First-principles data

Calculations on monoclinic InGaB₂As₃Sb (space group Cm, monoclinic) with MACE-MPA-0 (machine-learned potential) yield a frequency of the lowest Γ-point optical mode (negative values denote imaginary frequencies) of 42.61 cm⁻¹.
With DFT-r2SCAN, we obtain for BeHgZn2S4 (space group R3m) (+0.75% uniaxial strain along [1-100]) a static k value of 11.1.
With DFT-HSE06, we obtain for chalcopyrite CuInS₂ (under biaxial strain of -3% in the (100) plane) a mean atomic volume of 21.1 Å³/atom. As measured, unstrained CuInS2 (I-42d) has a volume of 21.22 Å³/atom (diffraction).
With DFT (LDA), we obtain for Na2ScO6Cl (space group R-3) a computed direct gap E_g,dir of 1.102 eV.
With SCAN, we obtain for tetragonal PtAuZn (space group I4mm, tetragonal) a mean density of states in a window of roughly ±0.2 eV centred on E_F of 0.288 states/eV per atom and an average v_F of 9.738 10⁵ m/s.
Calculations on tetragonal WMo₂ (space group P4/nmm, tetragonal) with DFT-PBEsol yield a computed energy band gap of 0.00 eV.
Calculations on rhombohedral MnCaSe₂ (space group R3̄m, rhombohedral) with DFT-PBEsol (remark: not the ground state) yield a largest local spin magnetic moment μ_spin of 4.428 μB.
Calculations on KRhF6 (space group R-3) (at 20 GPa) with DFT-r2SCAN (remark: without LO-TO splitting) yield a highest optical phonon frequency at Γ of 691 cm⁻¹.
With DFT (LDA), we obtain for Sr2CdBiSb (space group Cmc21) a formation enthalpy of -0.83 eV/atom.
Calculations on WMoSiGe3 (space group Cm) (+0.5% uniaxial strain along [100]) with MACE-MPA-0 (machine-learned potential) yield a total energy per atom referenced to zero strain of 0.376 meV per atom and a stress along the uniaxial loading direction (positive for tension) of 1.605 GPa.
With DFT-PBEsol, we obtain for hexagonal ordered Cs₀.₅K₀.₅LaO₂ (space group P6̄m2, hexagonal) a computed energy band gap of 3.05 eV.
Calculations on monoclinic Zn₅CdTe₅Se (space group Cm, monoclinic) with Stillinger-Weber (force field) yield an isotropic shear modulus μ (Hill approximation) of 22.65 GPa, a Young's modulus E in the Hill approximation of 59.79 GPa, a largest normal-mode wavenumber at the simulation cell's Brillouin-zone center of 296.6 cm⁻¹, an energy of mixing ΔE_mix (reference states: Cd₆Te₅Se and Zn₆Te₅Se, both in space group Cm) of 8.224 meV per atom, a Voigt-Reuss-Hill Poisson ratio ν_VRH of 0.320 and a longitudinal sound speed in the polycrystalline material of 3.885 km s⁻¹.
With DFT-PBEsol, we obtain for rhombohedral CsCl₃ (space group R3̄m, rhombohedral) a mean atomic volume of 31.0 Å³/atom.
Calculations on orthorhombic Ca₂Co₂AgAuGe₄ (space group C222, orthorhombic) with DFT-r2SCAN (remark: not the ground state; doubtful) yield an isotropic shear modulus μ (Hill approximation) of 44.01 GPa, a Young's modulus E in the Hill approximation of 111.7 GPa, a largest normal-mode wavenumber at the simulation cell's Brillouin-zone center of 238.3 cm⁻¹, an energy of mixing ΔE_mix (reference states: CaCoAuGe₂ and CaCoAgGe₂, both in space group I4̄m2) of -0.420 meV per atom, a Voigt-Reuss-Hill Poisson ratio ν_VRH of 0.269 and a longitudinal sound speed in the polycrystalline material of 4.421 km s⁻¹.
With EAM (force field), we obtain for rhombohedral CoFe (space group R3̄m, rhombohedral) a largest normal-mode wavenumber at the simulation cell's Brillouin-zone center of 290.1 cm⁻¹.
Calculations on Sc2InSe (space group R-3m) with DFT-PBEsol yield a stiffness matrix element C13 of 60.75 GPa, a stiffness matrix element C33 of 120.6 GPa, a stiffness matrix element C44 of 57.08 GPa, an isotropically averaged Drude plasma energy of 3.603 eV, an unscreened plasma energy in the basal plane of 3.772 eV and an intraband plasma frequency ω_p (E ∥ c) of 3.239 eV.
With DFT-PBEsol, we obtain for tetragonal ZnPdAu₆ (space group I4/mmm, tetragonal) a frequency of the lowest Γ-point optical mode (negative values denote imaginary frequencies) of 54.18 cm⁻¹.
Calculations on tetragonal Ba₂LaNbO₆ (space group I4/m, tetragonal) (uniaxial strain ∥ [100]: +1.6%, transverse dimensions constant) with r²SCAN+rVV10 yield a total energy per atom referenced to zero strain of 2.362 meV per atom and a stress along the uniaxial loading direction (positive for tension) of 2.912 GPa.
With DFT-PBEsol, we obtain for Pb2CdSn2S5 (space group R-3m) (-1.5% biaxial strain in the (0001) plane) (remark: without LO-TO splitting) a highest optical phonon frequency at Γ of 242 cm⁻¹.
Calculations on rhombohedral SrAu₂Zn (space group R3̄m, rhombohedral) with DFT-r2SCAN yield a frequency of the lowest Γ-point optical mode (negative values denote imaginary frequencies) of 68.79 cm⁻¹, a phonon-limited basal-plane resistivity at room temperature of 9.470 μΩ cm, a phonon-limited electrical resistivity ρ_c at room temperature of 40.36 μΩ cm, an electron-phonon coupling parameter of 0.404 and an electron mean free path at room temperature of 11.09 nm.
Calculations on tetragonal SrAgSeCl (space group P4/nmm, tetragonal) with DFT-PBEsol yield a formation enthalpy of -1.44 eV/atom.
With DFT (LDA), we obtain for cubic In₃TaS₄ (space group I4̄3m, cubic) a CBM effective mass of 0.57 m0.
Calculations on monoclinic ordered InP₀.₅Sb₀.₅ (space group Cm, monoclinic) with HISS yield a computed energy band gap of 0.89 eV.
Calculations on orthorhombic Ca₂Ag₂Al (space group Immm, orthorhombic) with SevenNet-0 (machine-learned potential) (remark: without LO-TO splitting) yield a highest optical phonon frequency at Γ of 221 cm⁻¹.
Calculations on orthorhombic ordered Sc₀.₂₅Ga₀.₂₅Al₀.₅N (space group Cmmm, orthorhombic) with PET-OMAD-S (machine-learned potential) yield an isotropic shear modulus μ (Hill approximation) of 159.6 GPa, a Young's modulus E in the Hill approximation of 393.6 GPa, a Voigt-Reuss-Hill Poisson ratio ν_VRH of 0.233, a longitudinal sound speed in the polycrystalline material of 9.593 km s⁻¹, a polycrystalline transverse sound velocity of 5.658 km s⁻¹ and a Debye temperature from elastic constants of 885.8 K.
Calculations on monoclinic Al₂TeS₂ (space group Cc, monoclinic) with DFT-r2SCAN yield an ε_∞ (isotropic average) of 5.774 and a zero-frequency electronic refractive index (directional average) of 2.403.
With PBEsol+DMFT, we obtain for orthorhombic NiFe (space group Cmmm, orthorhombic) a computed energy band gap of 0.00 eV.
Calculations on monoclinic K₂TlInBr₄ (space group P2/m, monoclinic) with mTASK (remark: doubtful) yield a CBM effective mass of 0.76 m0.
With DFT-r2SCAN, we obtain for cubic ZrMnCoGe (space group F4̄3m, cubic) (under biaxial strain of -1.5% in the (001) plane) a total energy per atom referenced to zero strain of 7.329 meV per atom and a mean biaxial stress (tension positive) of -5.887 GPa.
Calculations on tetragonal CsKS (space group P4₂/mmc, tetragonal) with PBEsol+D3(BJ) yield a mean atomic volume of 36.6 Å³/atom.
Calculations on orthorhombic Ir₂Ni (space group Immm, orthorhombic) with DFT-r2SCAN yield a unit-cell parameter a of 2.703 Å, a lattice parameter b of 3.686 Å, a c of 7.849 Å, a volumetric mass density of 18.81 g/cm3 and a nearest-neighbor distance averaged over all atoms of 2.605 Å.
Calculations on Zr3N4 (space group C2/m) with DFT-r2SCAN yield a volumetric mass density of 5.748 g/cm3, a lattice parameter b of 3.244 Å and an interaxial angle β in the conventional cell of 105.9 degrees. Measurements on Zr3N4 (phase not stated) find a density of 5.9 g/cm³.